DFT results

InGa2Al2Sb5 (space group I-4m2) was studied in PBEsol, where its Debye temperature from elastic constants equals 249.0 K.
Within optPBE-vdW, Hf2AuC (space group R3m) is found to have a near-Fermi-level density of states (DOS, window half-width ≈ 0.2 eV) of 0.921 states/eV per atom and a ⟨vF⟩ of 2.783 10⁵ m/s.
Within r²SCAN, Na2TiSe3 (space group Imm2) is found to have a ρ_calc of 3.032 g/cm^3, a mean nearest-neighbor separation of 2.526 Å, a lattice parameter a of 4.166 Å, a length of lattice vector b of 13.07 Å, a lattice constant c of 6.656 Å and a mean Na-site bond distance (CN = 4) of 2.874 Å.
Within PBEsol, MgTe (space group P4_2/mnm) is found to have a theoretical minimum direct energy gap of 2.343 eV. As measured, MgTe (F-43m) has a band gap of 3.5 eV (quoted in the Experimental column of Table 1).
Within PET-OMat-S (machine-learned potential), HfSH2 (space group I4mm) is found to have an E_form of -0.78 eV/atom.
Ca2SrI6 (space group P-62m) was studied in vdW-DF2, where its lowest optical phonon frequency at Γ (imaginary shown as negative) equals -86.67 cm⁻¹.
Within PET-OMAD-S (machine-learned potential), Al5P4Sb (space group I-4m2) is found to have an elastic stiffness constant C44 of 48.74 GPa, a νH of 0.291, a Vickers hardness predicted by an empirical model of 5.510 GPa, an aggregate compressional wave velocity VP of 6.558 km/s, a vt (polycrystal) of 3.561 km/s and a Debye temperature from elastic constants of 422.4 K.
Within r2SCAN+D3(BJ), AlGaO2Cl2 (space group Pmm2) (remark: doubtful) is found to have an orientationally averaged effective hole mass (harmonic average) of 1.954 m_e.
MgHg2Te3 (space group I-4m2) was studied in SOGGA, where its incompressibility equals 41 GPa.
TaNbAs2 (space group Imm2) was studied in r²SCAN (remark: without LO-TO splitting), where its ω_max(Γ) equals 266 cm⁻¹.
Within HSE06, LaNiCuZn (space group R3m) is found to have a theoretical band gap of 0.00 eV.
TiSiO4 (space group Pmc2_1) was studied in evGW0@PBEsol, where its theoretical minimum direct energy gap equals 5.750 eV.